First-principles data

Within r2SCAN, LiMoN2 (R3m) is found to have a formation energy of -0.62 eV per atom. In experiments on LiMoN2 (R3), the formation enthalpy is -390 kJ/mol, or -1 eV/atom (high-temperature calorimetry).
BiAuNa2 (Cmcm) was studied in r2SCAN, where its formation energy equals -0.45 eV per atom.
Bi2PdYLi3 (R3m) was studied in r2SCAN+rVV10, where its formation energy equals -0.70 eV per atom.
Within r2SCAN+rVV10, ZnC2PH6Cl (P2_1/c) is found to have a formation energy of -0.38 eV per atom.
Ge23Si4 (Fd-3m) was studied in r2SCAN+rVV10, where its formation energy equals 0.01 eV per atom.
SnNiMg (F-43m) was studied in r2SCAN, where its formation energy equals -0.25 eV per atom.
Ga2Er (Imma) was studied in r2SCAN, where its formation energy equals -0.69 eV per atom.
Within HSE06, Be2ZnSe3 (Imm2) is found to have a formation energy of -0.90 eV per atom.
Within r2SCAN, GaZr2 (P6_3/mmc) is found to have a formation energy of -0.49 eV per atom. Experimentally, GaZr2 (I4/mcm) has a formation enthalpy of -0.5535 eV/atom (powder, high-temperature direct synthesis calorimetry).
Within r2SCAN+rVV10, LaLi3I6 (C2/m) is found to have a formation energy of -1.49 eV per atom.
RhCaKH6 (F-43m) was studied in LDA, where its formation energy equals -0.61 eV per atom.
Sr2Sb (I4/mmm) was studied in r2SCAN+rVV10, where its formation energy equals -1.06 eV per atom.